Computed values

ZnHgAsBr (space group No. 160) by PBEsol → formation energy -0.27 eV/atom
ScInN2 (scandium indium nitride) (space group No. 65) by B3LYP → calculated smallest direct gap 2.810 eV
MgSn5O6 (magnesium tin oxide) (space group No. 99), +1.5% biaxial strain in the (001) plane by CHGNet 0.3.0+D3(BJ) (machine-learned potential) → energy relative to the unstrained cell 2.193 meV/atom, mean in-plane stress, positive in tension 1.139 GPa
Mo3CrN4 (molybdenum chromium nitride) (space group No. 187), +0.8% biaxial strain in the (0001) plane by r2SCAN+SOC → calculated band gap 0.00 eV
Mg3Al2N4 (magnesium aluminum nitride) (space group No. 15), +3% uniaxial strain along [001] by PET-MAD-S 1.6 (machine-learned potential) → energy relative to the unstrained cell 4.381 meV/atom, uniaxial stress, positive in tension 4.485 GPa
intermetallic Ni2Co3Al3 (space group No. 99) by PBEsol → density of states within about 0.2 eV of the Fermi level 0.956 states/eV per atom, spin polarisation near the Fermi level -50.23 %, largest spin moment on one atom 1.221 μB
Pd2Ni2GeSi3 (space group No. 6), -0.75% biaxial strain in the (010) plane by r2SCAN → longest distance from Ge to its first shell of neighbours 2.750 Å, strain normal to the (010) plane 0.898 %
BiSbS3, nanosheet by PBE (remark: without LO-TO splitting) → highest zone-center phonon frequency 267 cm-1
cubic Laves phase LaIr2, +2.4% uniaxial strain along [110], other dimensions held by PBE (remark: doubtful) → density of states within about 0.2 eV of the Fermi level 0.585 states/eV per atom
cubic Cs3Sb (space group Fm-3m), +2.4% uniaxial strain along [110] by HSE06@PBE → calculated smallest direct gap 1.778 eV; vs experimental value: unstrained Cs3Sb (alloy, Fd-3m): band gap = 1.6 eV (300 K)
intermetallic WMo2 (space group No. 164), +1% biaxial strain in the (0001) plane by optB88-vdW → density of states within about 0.2 eV of the Fermi level 0.601 states/eV per atom, mean Fermi velocity 7.220 10⁵ m/s, energy relative to the unstrained cell 4.059 meV/atom, mean in-plane stress, positive in tension 4.074 GPa
Al4SbPAs2 (space group Pm), -1% biaxial strain in the (001) plane by PBE → volume 24.0 Å³/atom
HfSi4CGe4 (space group No. 160), at 2.5 GPa by r2SCAN → volume 18.7 Å³/atom
CdMgS2 (cadmium magnesium sulfide) (space group No. 156) by PBE (remark: without LO-TO splitting) → highest zone-center phonon frequency 316 cm-1
BiSbTe3 (space group No. 8), at 1 GPa by PBE+D3(BJ) → volume 30.8 Å³/atom
Zr9Co2As4 (space group P4/mbm) by PBE → largest spin moment on one atom 0.000 μB
ScGa2AlO6 (scandium gallium aluminum oxide) (space group No. 146), -3% biaxial strain in the (0001) plane by PBEsol → lattice constant a 4.889 Å, lattice constant c 13.74 Å, density 5.385 g/cm³, mean distance to the nearest neighbour 1.896 Å, shortest distance from Al to its first shell of neighbours 1.862 Å, longest distance from Al to its first shell of neighbours 1.971 Å
Ti4AgCu3 (space group Amm2), +1% biaxial strain in the (001) plane by PBEsol → density of states within about 0.2 eV of the Fermi level 0.608 states/eV per atom, energy relative to the unstrained cell 1.368 meV/atom, mean in-plane stress, positive in tension 1.658 GPa
AuCo2BiO4 (space group C2/m), -3% biaxial strain in the (001) plane, other dimensions held by PBEsol → density of states within about 0.2 eV of the Fermi level 0.295 states/eV per atom, mean in-plane stress, positive in tension -13.49 GPa
WMo3S6Se2 (space group No. 8), at 6 GPa by r2SCAN+D3(BJ) → volume 17.0 Å³/atom
Pb3HfTi2O9 (lead hafnium titanium oxide) (space group No. 65) by r2SCAN → formation energy -2.65 eV/atom
CaLa2NbO6 (calcium lanthanum niobium oxide) (space group No. 14) by MACE-MPA-0 (machine-learned potential) (remark: without LO-TO splitting) → highest zone-center phonon frequency 562 cm-1
Cu2TlS2 (copper thallium sulfide) (space group No. 139) by PBEsol → density 7.183 g/cm³, mean distance to the nearest neighbour 2.508 Å, lattice constant a 3.700 Å, lattice constant c 13.36 Å, mean distance from the S site to its 4 nearest neighbours 2.320 Å; vs experimental value: a = 3.777, c = 13.379 Å
AuHg3 (space group Pm-3n) by r2SCAN+SOC (remark: doubtful) → density of states within about 0.2 eV of the Fermi level 0.311 states/eV per atom